Computed values

[PET-OMat-S (machine-learned potential)] θ-CuGa2, +1.5% biaxial strain in the (001) plane: volume = 16.1 Å³/atom [observed: unstrained CuGa2 (P4/mmm): volume 15.59 Å³/atom (diffraction)]
[DFT (PBE)] CHfNTi (space group P4/mmm, tetragonal), +2.25% biaxial strain in the (001) plane: volume = 11.5 Å³/atom
[SevenNet-0 (machine-learned potential)] ordered Ta0.5Nb0.5C (space group P-6, hexagonal), +1.5% biaxial strain in the (0001) plane: volume = 12.5 Å³/atom
[PBE+D3(BJ)] Bi3SbSeTe5 (space group Cm, monoclinic), +1% biaxial strain in the (100) plane: volume = 32.5 Å³/atom